ordered Mg0.25Hg0.25Zn0.5S (R3m), -1.2% (0001) biaxial strain; PET-MAD-S 1.6+D3(BJ) (machine-learned potential); volume 21 Å³/atom
rubidium tellurite (P321); PET-OMAD-S (machine-learned potential); volume 23 Å³/atom; vs lab value: Rb2TeO3 (C2/m): volume = 22.73 Å³/atom (diffraction)
SbTeCl (C2/m); rVV10; volume 32 Å³/atom
platinum monoboride (P63/mmc); PET-OMat-S (machine-learned potential); volume 11 Å³/atom; vs lab value: volume = 9.91 Å³/atom (diffraction)
Mo2Ru4AgAl (R-3m), ε_[0001] = -2.4%, uniaxial; GGA-PBEsol; volume 14 Å³/atom
beryllia (I4/m); GGA-PBEsol; volume 8 Å³/atom; vs lab value: BeO (P63mc): volume = 6.90 Å³/atom (diffraction)
CsGaSe2 (C2/c); r²SCAN; volume 35 Å³/atom
AlAsO4 (Cmmm); SevenNet-l3i5 (machine-learned potential); volume 9 Å³/atom; vs lab value: AlAsO4 (P3121): volume = 13.61 Å³/atom (173 K, diffraction)